Calculated properties

r²SCAN0 run on C14 LaOs2 finished: spin contribution to the Os magnetic moment = 0.00 μB
MS2 run on C14 ScOs2 finished: spin contribution to the Os magnetic moment = 0.00 μB
PBEsol run on C14 YOs2 (space group P63/mmc) finished: spin contribution to the Os magnetic moment = 0.00 μB
PBE run on RbOs2O6 β-pyrochlore finished: spin contribution to the Os magnetic moment = 0.00 μB
revPBE+D3 run on perovskite NaOsO3 finished: spin contribution to the Os magnetic moment = 0.78 μB; vs expt.: ordered moment = 1 μB (for Os, by neutrons and x-rays)